{"formula": "LiGaC", "sg": "F-43m", "xc": "WC", "conduction-band effective mass [m₀]": 0.30}
{"formula": "HfNbO4", "sg": "Pmn2_1", "xc": "GGA-PBE", "calculated energy gap [eV]": 0.00}
{"formula": "ordered Ga0.5Al0.5As", "sg": "P3m1", "xc": "GFN1-xTB (tight binding)", "lowest zone-centre optic mode frequency (negative when imaginary) [cm⁻¹]": 43.31}
{"formula": "ordered Sn0.2Si0.8C", "sg": "P3m1", "case": "-0.8% equibiaxial strain in (0001)", "xc": "PBE0@PBE", "calculated minimum direct band gap [eV]": 3.837}
{"formula": "InBPSb", "sg": "R3m", "case": "at 6 GPa", "xc": "r²SCAN", "mean atomic volume [Å3/atom]": 20.5}
{"formula": "B20 CoSi", "sg": "P2_13", "case": "ε_biax = +2.4% in the (111) plane, all other strains zero", "experimental value": "unstrained CoSi (P213): highest zone-centre phonon 420 cm⁻¹ (single crystal, infrared reflectivity)", "xc": "GGA-PBEsol", "remark": "without LO-TO splitting", "maximum zone-center phonon frequency (no LO-TO splitting) [cm⁻¹]": 416}
{"formula": "LaNbO4", "sg": "P-4m2", "experimental value": "LaNbO4 (C2/c): optical gap 4.35 eV (from a fit that allows for excitons, at an unstated temperature, by diffuse reflectance, on a powder)", "xc": "GGA-PBE", "calculated minimum direct band gap [eV]": 2.106}
{"formula": "InAl2Sb3", "sg": "P3m1", "xc": "PET-OMAD-S (machine-learned potential)", "c44 [GPa]": 21.64, "Voigt-Reuss-Hill Poisson ratio ν_VRH": 0.271, "Vickers hardness HV from an empirical formula [GPa]": 3.796, "polycrystalline P-wave velocity [km/s]": 4.083, "aggregate shear-wave velocity VS [km/s]": 2.290, "Debye temperature ΘD from the average sound velocity [K]": 242.0}
{"formula": "Cu2CoSnS4", "sg": "Fmm2", "case": "-1% biaxial strain in the (001) plane", "experimental value": "unstrained Cu2CoSnS4 (tetragonal, I-42m): density 4.577 g/cm³ (calculated from lattice parameters, X-ray)", "xc": "GGA-PBEsol", "cell parameter a [Å]": 7.452, "cell length b [Å]": 7.484, "lattice parameter c [Å]": 10.61, "crystallographic density Dx [g cm⁻³]": 4.860, "mean distance to the closest neighbouring atom [Å]": 2.247, "minimum first-shell distance around Cu [Å]": 2.251}
{"formula": "WMo3N4", "sg": "P-6m2", "xc": "PET-MAD-S 1.6 (machine-learned potential)", "mean atomic volume [Å3/atom]": 10.1}
{"formula": "LiZrNbCu", "sg": "Pmm2", "xc": "GGA-PBE", "cell parameter a [Å]": 2.731, "cell length b [Å]": 4.322, "lattice parameter c [Å]": 11.26, "crystallographic density Dx [g cm⁻³]": 6.363, "mean distance to the closest neighbouring atom [Å]": 2.639}
{"formula": "In3AsSb2", "sg": "Imm2", "case": "+2.25% biaxial strain in the (001) plane", "xc": "GGA-PBE", "strain-induced change in total energy [meV/atom]": 5.857, "mean in-plane normal stress in the tension-positive convention [GPa]": 1.197}
{"formula": "ordered Sn0.5Ge0.25Si0.25", "sg": "P3m1", "xc": "DFT-LDA", "formation energy from the elements [eV per atom]": 0.11}
{"formula": "SiAl2", "sg": "P-3m1", "case": "at the lattice parameters of GaAl2", "xc": "GGA-PBEsol", "remark": "doubtful", "average Fermi velocity [10⁵ m/s]": 12.65}
{"formula": "TaNbP2", "sg": "P-6", "xc": "GGA-PBE", "mean atomic volume [Å3/atom]": 18.1}
{"formula": "ordered AgTa0.5Nb0.5O3", "sg": "R3", "xc": "GGA-PBE", "mean atomic volume [Å3/atom]": 12.5}
{"formula": "GdYSi4", "sg": "I-4m2", "case": "strained +3.38% in shear between [001] and [100]", "xc": "MACE-MPA-0 (machine-learned potential)", "strain-induced change in total energy [meV/atom]": 2.779, "shear stress [GPa]": 1.379}
{"formula": "VMoS2Se2", "sg": "P-6m2", "case": "at the lattice parameters of WMoS2Se2", "xc": "GGA-PBE", "DOS within ~0.2 eV of EF [states/eV per atom]": 0.177, "spin polarization around the Fermi energy [%]": -7.55, "maximum spin magnetic moment on a single atom [μB]": 1.087}
{"formula": "MgCdZn2O4", "sg": "P3m1", "case": "P3m1 order with 10% unlike pairs", "xc": "r²SCAN", "remark": "doubtful: it includes the strain energy of another functional's geometry", "energy relative to the P3m1 ordering with 20% unlike pairs [meV/atom]": -0.077}
{"formula": "ordered Ga0.8Al0.2As", "sg": "R3m", "xc": "GFN1-xTB (tight binding)", "lowest zone-centre optic mode frequency (negative when imaginary) [cm⁻¹]": 35.65}
{"formula": "AgZn3", "sg": "P-6m2", "case": "+2.4% equibiaxial strain in (0001)", "xc": "PET-OMAD-S (machine-learned potential)", "strain-induced change in total energy [meV/atom]": 7.177, "mean in-plane normal stress in the tension-positive convention [GPa]": 3.305}
{"formula": "rock-salt VN", "experimental value": "volume 8.77 Å³/atom (diffraction)", "xc": "WC", "mean atomic volume [Å3/atom]": 8.6}
{"formula": "ScInO3", "sg": "R3c", "xc": "GGA-PBE", "crystallographic density Dx [g cm⁻³]": 5.464, "mean distance to the closest neighbouring atom [Å]": 2.095, "cell parameter a [Å]": 5.467, "lattice parameter c [Å]": 14.64, "average distance from the Sc site to its 6 nearest neighbors [Å]": 2.152}
{"formula": "BaAuBi", "sg": "P6_3/mmc", "xc": "GGA-PBEsol", "bulk elastic modulus [GPa]": 45}